Simulation summary

crystal & space group & case & theory & remark & result & lab value \\
\hline
orthorhombic W₂MoSi₆ & Fmmm, orthorhombic & +0.75% uniaxial strain along [001] & PBEsol & - & volume 13.4 A^3/atom & - \\
rhombohedral Ag₃PS₃ & R3c, rhombohedral & - & PET-OMat-S (machine-learned potential) & - & volume 22.1 A^3/atom & - \\
trigonal ordered In₀.₅Ga₀.₅Se₀.₇₅Te₀.₂₅ & P3m1, trigonal & - & PBE+D3(BJ) & - & calculated bandgap energy 0.17 eV & - \\
wurtzite CdSe & P6₃mc, hexagonal & +1% uniaxial strain along [0001] & GW (G0W0 from LDA) & - & calculated lowest direct bandgap 1.007 eV & unstrained CdSe (P63mc): band gap = 1.7 eV (300 K) \\
cubic NbMn₂Al & Fm3̄m, cubic & - & PBE & - & average DOS within approximately ±0.2 eV of the Fermi level 0.771 states/eV per atom; mean Fermi velocity ⟨vF⟩ 2.249 10⁵ m/s; spin polarization near the Fermi level -97.16 %; maximum site-projected spin moment 1.202 Bohr magnetons; directionally averaged bare plasma frequency 2.923 eV; mean ρ0 × λ over crystal directions 14.47 10⁻¹⁶ Ω m² & - \\
hexagonal-diamond Ge & P63/mmc & -2.4% biaxial strain in the (10-10) plane & PBEsol & - & unit-cell edge length c 6.448 Å; mass density 5.434 g cm⁻³; mean nearest-neighbour distance 2.429 Å; distance from germanium to the closest atom in its first coordination shell 2.429 Å; longest Ge bond length in the first coordination shell 2.448 Å; ε⊥ (normal to the (101̄0) plane) 1.404 % & Ge (P63/mmc): a = 3.986, c = 6.577 Å (nanostructure, synchrotron X-ray diffraction); unstrained Ge (diamond cubic, Fd-3m): density = 5.323 g/cm³ (293 K) \\
Fe3NiB2 & Cmcm & -1% biaxial strain in the (001) plane & LDA & - & net magnetization 1.02 μB/atom & - \\
ordered AlSe₀.₅S₀.₅ & - & free-standing 2D crystal, +3% biaxial strain in its plane & PBEsol & doubtful & hole eff. mass (directional harmonic avg.) 2.674 mₑ & - \\